crystal  space group  case  functional  result  observed
fluorite-type tin(IV) oxide  -  -  DFT-PBEsol  density of states within about 0.2 eV of the Fermi energy 0.029 states/eV per atom  -
marcasite-type ruthenium diantimonide  Pnnm, #58  under biaxial strain of +1.5% in the (100) plane  PET-OMat-S (machine-learned potential)  lowest optical-branch frequency at the BZ center (negative for an imaginary mode) 87.98 cm⁻¹  -
Cd2SSe  P3m1, #156  -  HSE06@PBE  theoretical min. direct gap 1.611 eV  -
Mo10Ge3Si3  Fmm2, #42  -2.4% strain applied along the [100] axis  DFT-PBE  longest Ge–neighbour distance in the first coordination sphere 2.798 Å; mean transverse normal strain 0.598 %  -
MgCdSn2O6  R3, #146  under biaxial strain of +1.5% in the (10-10) plane  SevenNet-0 (machine-learned potential)  ΔE vs. the undeformed cell 3.435 meV atom⁻¹; mean in-plane stress σ∥ (positive = tensile) 2.868 GPa  -
Li2TaVO6  P4/m, #83  -  DFT-PBE  average volume per atom 10.7 Å³ per atom  -
Ge3Si3N8  C2, #5  -  WC  theoretical bandgap 2.92 eV  -
CuScW2O8  C2/c, #15  -  DFT-PBE  theoretical bandgap 0.81 eV  -
FeGa3  P42/mnm  on the lattice of OsGa3  DFT-PBEsol  theoretical min. direct gap 0.685 eV  -
Cd2TeSe  P-4m2, #115  -  PBEsol+D3(BJ)  lowest optical-branch frequency at the BZ center (negative for an imaginary mode) 33.81 cm⁻¹  -
ZrTiSi4  Amm2, #38  under biaxial strain of +2.4% in the (001) plane  DFT (LDA)  theoretical bandgap 0.00 eV  -
cubic CsPbBr3  Pm-3m  +1.5% biaxial strain in the (001) plane, other dimensions held  DFT-PBE  hole eff. mass (directional harmonic avg.) 0.192 m_0; mean in-plane stress σ∥ (positive = tensile) 0.670 GPa  unstrained CsPbBr3 (Pnma): hole mass 0.24 m_e (single crystal, angle-resolved photoelectron spectroscopy)